DFT (r2SCAN) predicts that the (110) surface of BaPtSi (P213) has an E_surf of 0.91 J/m².
hybrid DFT (HSE06) gives Na2SiP2 (Ibam, no. 72) a calculated band gap Eg of 1.60 eV.
RPA, on RPBE's structures predicts that the (101) surface of Pt4Cu3Ga (I4/mmm) (sites: 2) has an OH adsorption energy (RPA) of 0.13 eV.
DFT (PBEsol) gives Zr3Ca2Ge4 (P41212, no. 92) a D_calc of 5.69 g cm⁻³, an E_compound − E_competing phases of 58 meV/atom and a density of states at the Fermi level of 0.67 per eV per atom.
DFT (r2SCAN) predicts that the (001) In3Cu2Co surface (Cmmm, no. 65) has an E_surf of 0.99 J/m².
DFT (r2SCAN) gives the (310) TiDy12Si11O41 surface (Cm, no. 8) an E_surf of 1.18 J/m².
DFT (r2SCAN) gives Ti2ZrSr2O8 (P1, no. 1) a calculated band gap Eg of 2.47 eV.
DFT (PBEsol) predicts that PuCaO4 (R-3m, no. 166) has an average volume per atom of 12.2 Å^3/atom.
DFT (r2SCAN) gives Cu3PO4 (P-3m1, no. 164) a degree of elongation of the equilibrium particle shape of 1, a flatness of the crystal's equilibrium form of 2.01, an area fraction of the dominant facet family in the Wulff shape of 52 %, a Wulff-averaged surface energy of 0.28 J/m², an energy of formation of a 5 nm nanocrystal of -1.227 eV/atom and a Wadell sphericity of the Wulff polyhedron of 0.79.
DFT (r2SCAN) predicts that GeNb3S6 (P63/mcm) has a Wulff-averaged surface energy of 0.28 J/m², an area fraction of the dominant facet family in the Wulff shape of 80 %, a flatness of the crystal's equilibrium form of 8.63 and a degree of elongation of the equilibrium particle shape of 1.
r2SCAN+rVV10 gives ScSb2Te2 (R-3m) a ΔEf of -0.69 eV/atom.
hybrid DFT (HSE06) gives Be6ZnO7 (R3, no. 146) a calculated minimum direct band gap of 7.37 eV, a D_calc of 3.70 g cm⁻³ and an E_compound − E_competing phases of 58 meV/atom.
DFT (r2SCAN) gives the (101) surface of SmRuGe (Pnma) an electron work function of 2.88 eV.
r2SCAN+D4 gives PtY6Te5 (P-3m1, no. 164) a ΔEf of -1.51 eV/atom.
DFT (r2SCAN) gives Al2La5CsN2 (P4/mmm, no. 123) a ΔEf of -0.57 eV/atom.
hybrid DFT (HSE06) gives PKU-5 (Al4B6O15) a calculated minimum direct band gap of 8.01 eV.
HSE06+D3 gives Hg2(SO4)F2 (C2/c) an average volume per atom of 12.2 Å^3/atom.
DFT (r2SCAN) predicts that Pb4ScNb3O13 (R3m) has a magnetization M of 0.00 μB/atom.
r2SCAN+rVV10 gives InTlCl2 (P213, no. 198) a magnetization M of 0.00 μB/atom.
r2SCAN+rVV10 gives ThLa6BaAs7O (P4/mmm, no. 123) a magnetization M of 0.00 μB/atom.
optB88-vdW predicts that CaAuBF10 (P3, no. 143) has a ΔEf of -2.33 eV/atom.
DFT (r2SCAN) predicts that GaCdPtMg (P-3m1, no. 164) has an average volume per atom of 18.1 Å^3/atom.
DFT (r2SCAN) predicts that the (131) Mg6Se5S surface (C2/m, no. 12) has an E_surf of 0.40 J/m².
DFT (PBEsol) gives Ga4Au2PtBa (P4/mmm, no. 123) a bulk modulus B0 of 86 GPa.
hybrid DFT (HSE06) predicts that zinc-blende BP (F-43m) has a calculated band gap Eg of 1.96 eV. Measurements on it find a band gap of 2.0 eV (298 K).
DFT (r2SCAN) predicts that WCu3O6 (Pa-3, no. 205) has an average volume per atom of 11.7 Å^3/atom. As measured, it has a volume of 11.75 Å³/atom (diffraction).
hybrid DFT (HSE06) predicts that SnLa2CaO6 (P21/c, no. 14) has a calculated minimum direct band gap of 6.17 eV.
r2SCAN+D4 gives the (011) surface of (C16H17ONSe)(C16H17O2N) (P1) an E_surf of 0.09 J/m².
DFT (r2SCAN) gives the (0001) CuRuCo surface (P3m1, no. 156) (remark: on the first side of (0001), next to Cu) an activation barrier Ea for dissociative adsorption of H2O(g) calculated with the r2SCAN functional of 0.78 eV, an Ea(H2O* dissociation, r2SCAN) of 1.09 eV, a r2SCAN TS energy for H2O dissociation relative to the gas-phase molecule and clean surface of 0.78 eV and a r2SCAN dissociative adsorption energy of H2O (adjacent fragments) of -0.50 eV.
DFT (r2SCAN) gives Al3MgCu2PS5 (P-4, no. 81) an average volume per atom of 19.4 Å^3/atom.
r2SCAN+rVV10 predicts that Ga3CuAs2Te2 (P-4m2, no. 115) has a rigidity modulus of 36 GPa and a Young's modulus (Y) of 91 GPa.
DFT (r2SCAN) predicts that Hg3Rh5Fe2Mn2 (Cmme, no. 67) has a D_calc of 11.48 g cm⁻³, an E_compound − E_competing phases of 53 meV/atom, a cohesive energy of the solid of 3.91 eV/atom and a density of states at the Fermi level of 0.44 per eV per atom.